Calculated properties

Al2O3 (aluminum oxide) in C2/m | PET-OMat-S (machine-learned potential) | volume: 10 Å³ per atom [experimental value: Al2O3 (R-3c): volume 8.50 Å³/atom (diffraction)]
Ag3VTe4 in P-43m | HISS | volume: 35 Å³ per atom